Computed values

Cr₂NiP₂O₁₀ (P2₁/c) by PBE+U => maximum site-projected spin moment 2.340 μ_B
NiRuSi₄ (R3̄m), at p = 4.5 GPa by DFT (PBEsol) => mean atomic volume 13.6 Å³/atom
AlBP2 (P3m1) by DFT (PBEsol) => average DOS within approximately ±0.4 eV of the Fermi level 0.309 states/eV per atom
Zn₂RbBO₃F₂ (R32) by r2SCAN meta-GGA => mean atomic volume 16.1 Å³/atom
YLaB₆C₆ (R3m) by DFT (PBEsol) => lattice parameter a 6.133 Å, lattice parameter c 12.47 Å, ρ 4.473 g/cc, average nearest-neighbor distance 1.666 Å, minimum distance from C to its nearest neighbors 1.516 Å, d_max from C to its first coordination shell 1.607 Å
Hf₄CN₃ (Cmmm), uniaxially strained by +3% along [100] by DFT (PBEsol) => d_max from Hf to its first coordination shell 2.304 Å, mean ε_trans -0.695 %
GaIn₂BAs₄ (I4̄) by rev-vdW-DF2 => formation energy per atom -0.08 eV/atom
NaScMnO4 (Imma) by r2SCAN meta-GGA => magnetic moment 0.43 μB/atom
MoSSe (P3̄m1) by HSE06 hybrid DFT => calculated minimum vertical band gap 2.089 eV
ordered Pt₃In₀.₅Al₀.₅ (P4/mmm), at p = 1.5 GPa by MACE-MPA-0 (machine-learned potential) => mean atomic volume 15.8 Å³/atom
ordered WS₁.₂Se₀.₈ (Cm), (001) biaxial strain, ε = -0.8% by r²SCAN+D3(BJ) => lattice parameter a 15.69 Å, b lattice parameter 3.198 Å, lattice parameter c 11.27 Å, ρ 8.390 g/cc, average nearest-neighbor distance 2.434 Å, minimum distance from W to its nearest neighbors 2.396 Å
rutile tungsten(IV) oxide by r2SCAN meta-GGA (remark: doubtful) => average DOS within approximately ±0.2 eV of the Fermi level 0.240 states/eV per atom
Pd₂GdP₂ (I4/mmm) by r2SCAN meta-GGA (remark: without LO-TO splitting) => top zone-centre optical mode 453 cm⁻¹
Mn₃ScBa₂O₈ (P4/mmm) by r2SCAN meta-GGA => magnetic moment 0.86 μB/atom
Ga₂InScO₆ (R3), uniaxially strained by -3.6% along [11̄00] by HSE06 hybrid DFT => calculated minimum vertical band gap 4.583 eV
MgMnSeTe (Pm), +2% uniaxial strain along [001] by DFT (PBE) => magnetic moment 0.00 μB/atom
ordered Ge₀.₃₇₅Si₀.₆₂₅ (Cm), uniaxially strained by +0.75% along [100] by Tersoff (force field) (remark: without LO-TO splitting) => top zone-centre optical mode 510 cm⁻¹
bct elemental tin (I4/mmm) by PBE+D3 => mean atomic volume 27.8 Å³/atom; vs lab value: volume = 29.51 Å³/atom (diffraction)
ordered HfS₁.₅Se₀.₅ (P3m1) by DFT-LDA (remark: doubtful) => average DOS within approximately ±0.2 eV of the Fermi level 0.151 states/eV per atom
Na3WN3 (Cc), +1.5% biaxial strain in the (010) plane by DFT (PBEsol) => conduction-band effective mass 0.75 mₑ
GaInS₃ (C2/m) by r²SCAN+D4 => directionally averaged hole effective mass (harmonic mean) 0.317 mₑ
TiAgAl2 (P3m1) by BLYP => average DOS within approximately ±0.2 eV of the Fermi level 0.955 states/eV per atom
ZrTiBa₂O₆ (P4mm) by DFT (PBEsol) => static dielectric constant κ 53.8
Sn₂ZnCdO₆ (R3), (0001) biaxial strain, ε = +1% by r2SCAN meta-GGA => calculated minimum vertical band gap 1.641 eV